DFT results

r²SCAN predicts that the (1 0 0) face of strontium manganese nickel arsenide (SrMnNiAs2) (I-4m2, #119) (4.0 Å thick) has a magnetic moment of 0.60 μB per atom. r²SCAN gives intermetallic EuGa2Al2 (I4/mmm, #139) a magnetic moment of 1.42 μB per atom. In experiments on EuGa2Al2 (I4/mmm), the saturation moment per atom is 1.4 μB (tetragonal ordered BaAl4-type, Al on 4d and Ga on 4e, single crystal, 1.8 K, magnetisation isotherms up to 7 T). GGA-PBEsol gives Al2AuCo2IrMn2 (P-4m2, #115) a magnetic moment of 1.15 μB per atom. HSE predicts that a (100) slab of intermetallic FePt2Ni8 (slab thickness of about 12 Å, surface indexed in the ordered cell) has a magnetic moment of 1.02 μB per atom. r²SCAN gives the (11-20) face of cesium iron fluoride (Cs2FeF6) (P-3m1, #164) (9.1 Å thick) a magnetic moment of 0.44 μB per atom. HISS gives manganese cobalt silicide (Mn2Co3Si) (Cmmm, #65) a magnetic moment of 1.73 μB per atom. r²SCAN predicts that intermetallic TaCo2Al5(1 0 0) surface (I4/mmm, #139) (9.7 Å thick) has a magnetic moment of 0.14 μB per atom. GGA-PBEsol predicts that intermetallic CoPt5(0 1 0) surface (Cmmm, #65) (17.4 Å thick) has a magnetic moment of 0.55 μB per atom. DFT-LDA predicts that TiNb2Mn3 (P4/mmm) (remark: doubtful) has a magnetic moment of 0.00 μB per atom. HISS predicts that intermetallic IrCo (Pnma, #62) has a magnetic moment of 1.62 μB per atom. r²SCAN predicts that MoFe2Al (Fm-3m) (remark: not the ground state) has a magnetic moment of 0.23 μB per atom. GGA-PBEsol gives intermetallic CoCu5Al(11-20) surface (R3m, #160) (3.8 Å thick) a magnetic moment of 0.25 μB per atom. GGA-PBEsol predicts that a (110) slab of intermetallic Zr2MnRh (t ≈ 11 Å, outermost Mn atoms replaced with Ti) has a magnetic moment of 0.12 μB per atom. HSE predicts that the (1 0 0) face of thorium chromium sulfide (ThCrS3) (Pnma, #62) (14.2 Å thick) (remark: not the ground state) has a magnetic moment of 0.80 μB per atom. GGA-PBEsol gives TiTa2Mn3 (P4/mmm) a magnetic moment of 0.05 μB per atom. HSE gives intermetallic MnPd4Al5(1 1 0) surface (P4/mmm, #123) (4.3 Å thick) a magnetic moment of 0.43 μB per atom.